Calculated properties

Crystal & Symmetry & Case & Theory & Remark & Theoretical direct gap E_g^dir [eV] & lab value \\
\hline
cotunnite-type tin dichloride & - & after r2SCAN+rVV10 structural relaxation & hybrid DFT (HSE06) & - & 4.16 & band gap = 3.9 eV \\
tantalum(IV) chloride (TaCl4) & C2/m, No. 12 & - & HSE06, corrected for spin-orbit coupling & - & 2.26 & - \\
CsBiGeS4 & P21/c, No. 14 & after r2SCAN+rVV10 structural relaxation & r2SCANh & - & 2.80 & - \\
K3Ta2AsSe11 & Cc & - & HSE06+D3 & - & 2.01 & - \\
erbium ferrite (ErFeO3) & Pnma, No. 62 & - & PBE+U & 4f levels left out & 2.12 & ErFeO3 (Pnma): band gap = 2.1 eV (nanostructure) \\
orthorhombic perovskite scandium orthoaluminate & - & - & MS2 & - & 5.33 & - \\
orthorhombic GeS2 & Fdd2 & - & hybrid DFT (HSE06) & it relaxed far from the starting structure & 3.63 & - \\
iron(II) orthogermanate (Fe2GeO4) & Fd-3m, No. 227 & using the r2SCAN+U-optimized structure & G0W0 from HSE06 & - & 2.57 & optical gap = 2.3 eV (spinel, single crystal, approximate, optical absorption edge) \\
eskolaite (chromic oxide) & - & using the r2SCAN+U-optimized structure & CAM-B3LYP & - & 8.00 & Cr2O3 (corundum, R-3c): smallest direct gap = 3.2 eV (film, 300 K, UV-Vis-IR absorption) \\
rock-salt sodium fluoride & - & - & r2SCANh & - & 8.38 & band gap = 11.5 eV \\
Pb2MnO4 & P-421c, No. 114 & - & r2SCAN+D4 & - & 1.87 & - \\
dicadmium stannate (Cd2SnO4) & Pbam, No. 55 & r²SCAN-relaxed geometry & CAM-B3LYP & - & 5.06 & - \\
KYbSiS4 & P21, No. 4 & r²SCAN-relaxed geometry & LC-ωPBE & - & 6.11 & - \\
GdCd4O(BO3)3 & Cm & on the r2SCAN structure & CAM-B3LYP & - & 6.92 & - \\
Nd10OSe14 & I41/acd, No. 142 & - & rev-vdW-DF2 & 4f levels left out & 1.40 & - \\
KZn4(BO3)3 & P2/c, No. 13 & r²SCAN-relaxed geometry & GLLB-SC & - & 5.72 & - \\
β-AgI & P63mc & - & HSEsol & - & 2.38 & band gap = 2.8 eV (wurtzite, 300 K) \\
Nd4InSbS9 & P43212, No. 96 & - & PBE0 & 4f levels left out & 3.83 & - \\
Bi12TiO20 & I23 & - & revPBE & - & 2.86 & - \\
Ba2GaSe4 & P21/c, No. 14 & after r2SCAN+rVV10 structural relaxation & hybrid DFT (HSE06) & - & 1.91 & band gap = 1.63 eV (UV/vis/NIR diffuse reflectance) \\
chalcopyrite copper aluminum selenide & I-42d, No. 122 & - & HSEsol & - & 2.29 & band gap = 2.61 eV (diffuse reflectance) \\
Hg3AsS4Br & P63mc, No. 186 & - & DFT-PBEsol & - & 1.67 & - \\
α-sodium vanadium trioxide & - & - & hybrid DFT (HSE06) & - & 5.06 & band gap = 3.1 eV (powder, 295 K, diffuse reflectance) \\
Sr-åkermanite (Sr2MgSi2O7) & P-421m & - & HSE06+D3 & - & 6.77 & - \\